Calculated properties

Calculations on L12 Nb₃Si with PBE yield a volume of 17 Å³/atom. When Nb3Si (Pm-3m) is measured, the volume is 18.79 Å³/atom (diffraction). Calculations on BeHg₃Zn₂Se₆ (space group Cm, no. 8) with PBEsol yield a formation energy of -0.4 eV/atom. Calculations on Heusler LiAg₂In (space group Fm3̄m, no. 225) (+1% [111] uniaxial strain) with RPBE yield a density of states within about 0.2 eV of the Fermi level of 0.281 states/eV per atom and a mean Fermi velocity of 12.35 10⁵ m/s. Calculations on Cs₄InVP₄ (space group I222, no. 23) with r2SCAN0 (remark: doubtful: the step to a band edge, which was taken from another method's bands, may not hold here) yield a calculated smallest direct gap of 2.269 eV.